DFT results

Formula & Symmetry & System & measured & Functional & Calculated band gap [eV] \\
\hline
monoclinic Th$_3$BiSe$_4$I & Pm, no. 6 & - & - & HSEsol & 0.3 \\
orthorhombic LiCs$_2$PO$_4$ & Cmc2$_1$, no. 36 & - & - & hybrid DFT (HSE06) & 6.1 \\
Sr2SbI & I41/amd & - & - & hybrid DFT (HSE06) & 1.5 \\
hexagonal AlInS$_3$ & P6$_1$, no. 169 & - & - & HSEsol & 3.5 \\
monoclinic As$_2$PoTe$_2$ & C2/m, no. 12 & - & - & r2SCAN+rVV10 & 0.5 \\
monoclinic MoAgO$_2$F$_4$ & P2/m, no. 10 & - & - & r2SCAN+U & 0.5 \\
BaSi3P4S & I212121 & - & - & hybrid DFT (HSE06) & 0.8 \\
rhombohedral SnInGeTe & R-3m, no. 166 & - & - & hybrid DFT (HSE06) & 0.3 \\
trigonal ZrSeS & P3m1, no. 156 & - & ZrSeS (alloy, P-3m1): band gap 1.32 eV (optical absorption) & hybrid DFT (HSE06) & 1.3 \\
orthorhombic InZnYS$_4$ & Imma, no. 74 & - & - & hybrid DFT (HSE06) & 1.5 \\
tetragonal RbBr$_5$ & I4/mmm, no. 139 & - & - & r2SCAN+rVV10 & 1.8 \\
orthorhombic Li$_5$GeN$_3$ & Imm2, no. 44 & - & - & evGW0 & 3.6 \\
tetragonal Hf$_2$ON$_2$ & I-42d, no. 122 & - & - & hybrid DFT (HSE06) & 2.7 \\
monoclinic BiYLi$_2$I$_6$ & P2$_1$/m, no. 11 & - & - & hybrid DFT (HSE06) & 1.7 \\
ReMn5H3 & P31m & - & - & DFT (PBE) & 0.0 \\
orthorhombic YBaAgTe$_3$ & Cmcm, no. 63 & - & - & hybrid DFT (HSE06) & 1.4 \\
hexagonal FeLa$_3$O$_5$ & P6$_3$mc, no. 186 & - & - & r2SCAN+U & 1.0 \\
wurtzite ZnSe & - & - & band gap 2.8 eV (wurtzite, 300 K, direct) & r2SCANh & 2.5 \\
K2CuGaP2 & P42/m & - & - & hybrid DFT (HSE06) & 1.9 \\
Sr2GeSe4 & Ama2 & start: r²SCAN & band gap 2.0 eV (optical) & GW (G₀W₀@r2SCAN) & 3.3 \\
trigonal InCu$_3$I$_6$ & P31m, no. 157 & - & - & hybrid DFT (HSE06) & 0.1 \\
ReO3 & Cmcm & - & ReO3 (Pm-3m): band gap 0 eV (metallic, no gap) & DFT (PBE) & 0.0 \\
tetragonal SbSeI & I4$_1$md, no. 109 & - & SbSeI (SbSI type, Pnma): band gap 1.61 eV & DFT (r2SCAN) & 1.5 \\
orthorhombic HfONH & Pnma, no. 62 & - & - & hybrid DFT (HSE06) & 3.9 \\